[DFT (r2SCAN)] Cu4Zn3 (I4/mmm), neutral Cu vacancy (next to 8 Cu and 6 Zn), 35-atom cell, Zn-rich: defect formation enthalpy ΔH_f = 0.40 eV
[hybrid DFT (HSE06)] Ru5W(10-10) (P-62m, hexagonal), 4.1-Å-thick slab: computed electronic band gap = 0.00 eV
[PBEsol+U] GaLiSe4Zn2 (I-42m, tetragonal): V/N = 22.2 Å3/atom
[hybrid DFT (HSE06)] BaSr, (001) film, about 10 Å thick (remark: doubtful: this k-mesh is coarse for a metal): work function Φ = 2.35 eV
[DFT (r2SCAN)] O5Ta2 (Pmmn, orthorhombic), As atom occupying an O lattice site (site 1 of 3), with 2.5% arsenic: M_tot per cell = 1 Bohr magnetons, largest single-site spin moment (m_max) = 0.455 Bohr magnetons
[hybrid DFT (HSE06)] AgBr3Mn (C2/m, monoclinic), neutral Ag vacancy, supercell of 30 atoms: computed largest energy gap near the Fermi level = 3.516 eV, computed energy separation between the highest filled and lowest empty states = 0.000 eV, M_tot per cell = 29 Bohr magnetons, largest single-site spin moment (m_max) = 4.525 Bohr magnetons
[DFT (r2SCAN)] B2BaIr2 (I4/mmm, tetragonal), C atom occupying a B lattice site, substituted fraction x = 1/10: substitution energy = 1.76 eV
[HSE06+D3(BJ)] PtSSe (P-3m1, trigonal), isolated sheet, 2 monolayers (remark: doubtful: this k-mesh is coarse for a metal): E_vac − E_CBM = 5.29 eV
[HSE06+D3] ClLiO2 (P4_2/ncm, tetragonal), isolated sheet, 3 monolayers: ionization energy = 5.75 eV
[AM05] In3Pd2Sc3 (P-62m, hexagonal): mean density of states in a window of roughly ±0.4 eV centred on E_F = 0.605 states/eV per atom
[MACE-MPA-0 (machine-learned potential)] Mn2Pt5Zn(100) (Pbam, orthorhombic), 5.4-Å-thick slab: surface energy per unit area = 1.87 J/m²
[DFT (r2SCAN)] Cu3Nb2O8 (P-1) (remark: not the ground state): computed largest energy gap near the Fermi level = 1.111 eV, computed energy separation between the highest filled and lowest empty states = 0.718 eV [expt.: Cu3Nb2O8 (P-1): band gap = 2.5 eV (film, 145 nm, 295 K, UV-vis absorption edge)]
[optB88-vdW] W2S3Se (Cm), sheet, 1 layer: conduction-band effective mass = 0.38 mₑ
[DFT-PBEsol] Ca2O3Sc (Immm, orthorhombic) (remark: without LO-TO splitting): highest phonon wavenumber at q = 0 (without LO–TO splitting) = 432 1/cm
[DFT (LDA)] MgHf2Ni9 (P4/mmm): mean density of states in a window of roughly ±0.4 eV centred on E_F = 0.936 states/eV per atom, DOS spin polarization near E_F = -12.38 %, largest single-site spin moment (m_max) = 0.249 Bohr magnetons
[DFT-PBEsol] Ag4Zn(100) (C2/m, monoclinic), 9.5-Å-thick slab: surface energy per unit area = 1.23 J/m²
[hybrid DFT (HSE06)] Ag2Au5Pd2, (001) surface slab, film thickness ~8 Å, plane indexed on the ordered lattice (remark: doubtful): mean density of states in a window of roughly ±0.2 eV centred on E_F = 0.183 states/eV per atom
[DFT (r2SCAN)] RbKNaSb (P-3m1), Bi substituting for Sb, 1 in 8: computed largest energy gap near the Fermi level = 0.714 eV, computed energy separation between the highest filled and lowest empty states = 0.714 eV
[DFT-PBEsol] GaSeZr(100) (P4/nmm, tetragonal), 5.5-Å-thick slab: mean density of states in a window of roughly ±0.2 eV centred on E_F = 0.611 states/eV per atom
[MS1] Cd2HgSSe2 (Cmc2_1, orthorhombic) (remark: doubtful: it includes the strain energy of another functional's geometry): formation energy from the elements = -0.46 eV atom⁻¹
[rVV10] ordered In0.5Ga0.5Se (Pmm2, orthorhombic), isolated sheet, 2 monolayers: ionization energy = 5.64 eV
[r²SCAN+SOC] SiSbSe3, neutral Se vacancy in a sheet, 30-atom cell, from the pure elements (remark: doubtful: it includes the strain energy of another functional's geometry): defect formation enthalpy ΔH_f = 1.96 eV
[hybrid DFT (HSE06)] Al3RuSn2Y3 (P31m, trigonal), neutral Sn vacancy, 27-atom simulation cell, with respect to the elemental phases (remark: doubtful: it includes the strain energy of another functional's geometry): defect formation enthalpy ΔH_f = 2.60 eV
[DSH] Br4Cl2SeTl2 (I4/m, tetragonal), neutral Br on the Cl site, supercell of 36 atoms: computed largest energy gap near the Fermi level = 2.994 eV, computed energy separation between the highest filled and lowest empty states = 2.994 eV
[SevenNet-0 (machine-learned potential)] Al2InNP2 (Imm2, orthorhombic): bulk modulus B = 88 GPa
[r²SCAN+SOC] Ga5IrSc3 (P31m, trigonal), neutral Ir on the Sc site, 27-atom simulation cell, with respect to the elemental phases (remark: doubtful: it includes the strain energy of another functional's geometry): defect formation enthalpy ΔH_f = 2.61 eV
[DFT-PBEsol] Cu2HfSn4Zr (P4mm, tetragonal), Sc atom occupying a Zr lattice site, substituted fraction x = 1/4: substitution energy = -0.12 eV
[optPBE-vdW] F5MnSc (C2/c, monoclinic), neutral F self-interstitial, supercell of 28 atoms: M_tot per cell = 19 Bohr magnetons, largest single-site spin moment (m_max) = 4.400 Bohr magnetons
[MACE-MPA-0 (machine-learned potential)] As4Zn (P2_1/c, monoclinic): V/N = 22.4 Å3/atom
[hybrid DFT (HSE06)] CdGa4SSb4(11-20) (R3m, rhombohedral), 4.3-Å-thick slab: ionization energy = 5.34 eV
[DFT (r2SCAN)] Se4V5(101) (I4/m, tetragonal), 9.2-Å-thick slab (remark: doubtful: the cells may differ in a second way, such as a distortion that only some of them made, so their differences needn't come from the stated change): mean nearest-neighbor separation = 2.457 Å, slab thickness d between the centres of the outermost atoms = 8.557 Å
[DFT (r2SCAN)] Hf6N5 (C2/m), neutral Hf interstitial, 33-atom cell: largest host-atom relaxation distance = 0.487 Å